Simulation summary

Cd5HgS3Te3 (space group P3m1, #156), (11-20) plane strained biaxially by +1% / DFT-r2SCAN / lattice constant a 4.424 Å / lattice constant c 21.86 Å / density 5.626 g/cm³ / mean distance to the nearest neighbour 2.632 Å / shortest distance from S to its first shell of neighbours 2.547 Å / longest distance from S to its first shell of neighbours 2.664 Å
orthorhombic MgGeN2 (space group Pna21), +1% biaxial strain in the (100) plane / HSE06@PBE / calculated band gap 4.2 eV [observed: MgGeN2 (Pna21): band gap 4.28 eV (film, optical transmittance)]